Crystal, Space group, System, Functional, Atomic volume [A^3/atom], experimental value
Ca2SnO4, Pbam, -, BLYP, 13.8, volume 13.02 Å³/atom (diffraction)
AsOSc2, "R-3m, rhombohedral", -, LAK, 15.9, -
TiIrCoGe (titanium iridium cobalt germanide), "I-4m2, tetragonal", -, DFT-r2SCAN, 13.3, -
MgHg2ZnTe4 (magnesium mercury zinc telluride), "P-4m2, tetragonal", -, DFT-HSE06, 33.3, -
Cu2Al2Te2SeS, P1, -, r2SCAN+D3(BJ)-ATM, 23.1, -
L12 Al3Y, Pm-3m, -, DFT-PBEsol, 18.8, -
CaZrPbO5 (calcium zirconium lead oxide), "P-1, triclinic", -1.2% uniaxial strain along [100], PET-OMAD-S (machine-learned potential), 14.0, -
CsAg2Cl3 (cesium silver chloride), "Immm, orthorhombic", -, r2SCAN+D3(BJ)-ATM+SOC, 27.8, -
HgIn4P4S, "R3m, rhombohedral", -, DFT-PBEsol, 25.4, -
L12 TiPd3, Pm-3m, -1.5% biaxial strain in the (111) plane, r2SCAN+rVV10, 14.4, unstrained TiPd3 (Pm-3m): volume 13.94 Å³/atom (diffraction)
omega-titanium, -, -, optB88-vdW, 16.8, Ti (P63/mmc): volume 17.66 Å³/atom (diffraction)
SrMg2Se3, Immm, -, optB86b-vdW, 24.0, -